## ordered CdSe₀.₅Te₀.₅ (P3m1, No. 156), P = 2 GPa
LDA results
volume: 29.1 Å³/atom

## Na₃BN₂ (P2₁/c, No. 14), -1.6% biaxial strain parallel to (100)
r2SCAN results
volume: 13.3 Å³/atom
experimental value: unstrained Na3BN2 (P21/c): volume 13.87 Å³/atom (diffraction)

## ordered ZnS₀.₅Se₀.₅ (P3m1, No. 156), P3m1 chemical order, 12% hetero-pairs
PBEsol results
volume: 20.8 Å³/atom

## SnSi5C6 (Cm), -2.4% biaxial strain in the (001) plane
PBEsol results
volume: 10.8 Å³/atom

## ZnTe (F-43m), -0.5% biaxial strain in the (001) plane
PBE+D3 results
volume: 28.7 Å³/atom
experimental value: unstrained ZnTe (F-43m): volume 28.08 Å³/atom (diffraction)

## trigonal Se (P3221), at 1 GPa
PBE+D4 results
volume: 23.5 Å³/atom
experimental value: Se (P3121) at ambient pressure: volume 27.26 Å³/atom (diffraction)

## rhombohedral bismuth triselenide (R3̄m, No. 166)
LDA results
volume: 27.2 Å³/atom
experimental value: volume 28.38 Å³/atom (diffraction)

## YSc₂N₃ (Immm, No. 71)
r2SCAN results
volume: 12.6 Å³/atom